First-principles data

compound  space group  case  theory  remark  result  observed
gamma-CuBr  F-43m  -  LDA  -  longitudinal sound velocity v_l (polycrystalline) 3.662 km s⁻¹; polycrystalline shear wave velocity 1.359 km s⁻¹; Debye characteristic temperature from elastic data 165.7 K  longitudinal speed of sound = 3.33 km/s (single crystal, low temperature, resonant Brillouin scattering), Debye temperature = 163 K (from elastic constants, from the elastic constants measured by Hanson et al.)
Ba5P4  Pnma  (100) surface, 8.3 Å film  PBEsol  -  E_vac − E_VBM 2.15 eV  -
InGaN2  P3m1  neutral Ga interstitial, 48-atom cell  SCAN  doubtful: the moment doesn't fit the electron count, so bands are partly filled on this k-mesh  total magnetic moment per cell 0.875 Bohr magnetons; maximum spin magnetic moment on a single atom 0.128 Bohr magnetons  -
rock-salt PbTe(0 0 1) surface  Fm-3m, No. 225  9.7 Å film  LDA  doubtful: it includes the strain energy of another functional's geometry  specific surface energy 0.33 J m⁻²  -
In6AlBN2P6  Imm2, No. 44  -  PBE  doubtful  VRH shear modulus G 40.37 GPa; Hill-averaged Young's modulus 103.5 GPa; ν_H 0.282; Vickers hardness (empirical model) 6.095 GPa; longitudinal sound velocity v_l (polycrystalline) 5.329 km s⁻¹; polycrystalline shear wave velocity 2.937 km s⁻¹  -
ordered In0.5Al0.5N(1 1 0) surface  I-42d, No. 122  4.9 Å film  MACE-MPA-0 (machine-learned potential)  -  specific surface energy 1.77 J m⁻²  -
Ni3Al4(1 1 0) surface  C2/m, No. 12  7.2 Å film  PBE  -  mean density of states in a window of roughly ±0.2 eV centred on E_F 0.486 states/eV per atom  -
GaSc3O6  R-3, No. 148  neutral point defect V_Ga, 40-atom cell, from the pure elements  PBE  -  ΔE_f 9.15 eV  -
In5GaSe6  Cm, No. 8  two-dimensional structure, 1 layer  PET-OMAD-S+D3(BJ) (machine-learned potential)  -  cleavage energy E_cl 0.49 J m⁻²  -
2H-MoTe2  P63/mmc  -  vdW-DF-cx  -  calculated band gap 0.73 eV  band gap = 1.0 eV (2H, bulk, indirect)
TiNbCo4  F-43m, No. 216  point defect Sn_Nb, 1 in 4  RPBE  doubtful: it includes the strain energy of another functional's geometry  ΔE_sub 0.44 eV  -
ordered In0.5Ga0.5As0.75Sb0.25  Cm, No. 8  -  PBEsol  doubtful  VRH shear modulus G 30.10 GPa; Hill-averaged Young's modulus 77.00 GPa; ν_H 0.279; Vickers hardness (empirical model) 4.545 GPa; longitudinal sound velocity v_l (polycrystalline) 4.211 km s⁻¹; polycrystalline shear wave velocity 2.331 km s⁻¹  -
anatase HfO2  I41/amd  (100) surface, 4.0 Å film  PBEsol  -  E_vac − E_VBM 6.97 eV  -
wurtz-stannite Li2CdSnS4  -  point defect Se_S (site 2 of 3), 1 in 16  SevenNet-l3i5+D3(BJ) (machine-learned potential)  -  ΔE_sub 0.38 eV  -
Hf2N2S  P-3m1, No. 164  point defect C_N, 16.7% C  vdW-DF-cx  doubtful  total magnetic moment per cell 0.101 Bohr magnetons; maximum spin magnetic moment on a single atom 0.046 Bohr magnetons  -
ordered Ta0.75Nb0.25NO  Cm, No. 8  neutral point defect V_O (site 4 of 4), 36-atom cell, from the pure elements  PBEsol  -  ΔE_f 5.74 eV  -
SrAl2Si2  P-3m1, No. 164  neutral point defect V_Sr, 30-atom cell, from the pure elements  PET-OMat-S (machine-learned potential)  -  ΔE_f 3.15 eV  -
GaN  -  neutral point defect H_i, under +2% of biaxial strain in the (0001) plane, 36-atom cell  PBEsol  -  largest displacement of a host atom 0.684 Å  -
C4Si  R-3m  -  PBEsol  -  calculated largest gap near E_F 0.667 eV; calculated HOMO-LUMO gap 0.667 eV  -
Zr2Ge2PCl  P4mm, No. 99  point defect N_P, 1 in 4  PBE  -  ΔE_sub 1.64 eV  -
rock-salt SnTe(1 1 0) surface  -  13.6 Å film  LDA  doubtful: it includes the strain energy of another functional's geometry  specific surface energy 0.45 J m⁻²  -
InTe  P6_3/mmc, No. 194  two-dimensional structure, 3 layers  r2SCAN+rVV10  -  E_vac − E_CBM 4.10 eV  -
ordered EuSe0.5S0.5  P4/mmm, No. 123  -  PBE  -  maximum spin magnetic moment on a single atom 7.044 Bohr magnetons  -
RbLi2H3  P-3m1, No. 164  -  HSE06  -  calculated largest gap near E_F 3.409 eV; calculated HOMO-LUMO gap 3.409 eV  -
chalcopyrite CdGeAs2  I-42d  (110) surface, 16.8 Å film  r2SCAN  -  mean nearest-neighbour (NN) spacing 2.475 Å; film thickness (nucleus to nucleus) 15.79 Å; shortest interatomic contact 2.325 Å  -
Al  -  neutral point defect O_i, 27-atom cell  r2SCAN  -  mean density of states in a window of roughly ±0.4 eV centred on E_F 0.356 states/eV per atom  -
GeS  -  two-dimensional structure  HSEsol  -  calculated band gap 2.31 eV  -
Al4PAs2Sb  R3m  (11-20) surface, 6.1 Å film  r2SCAN  doubtful: it includes the strain energy of another functional's geometry  specific surface energy 0.82 J m⁻²  -
B31 NiSi(0 0 1) surface  -  11.0 Å film  PBEsol  -  mean density of states in a window of roughly ±0.2 eV centred on E_F 0.377 states/eV per atom  -
In2CTe  R3m  (11-20) surface, 3.9 Å film  PET-MAD-S 1.6 (machine-learned potential)  -  specific surface energy 0.45 J m⁻²  -
Ta3Nb2C5  Immm  -  LDA  doubtful: it includes the strain energy of another functional's geometry  formation enthalpy -0.66 eV per atom  -
TiVS4  P2/m  sheet, 2 layers  PBE+D3(BJ)  -  E_vac − E_F 5.61 eV  -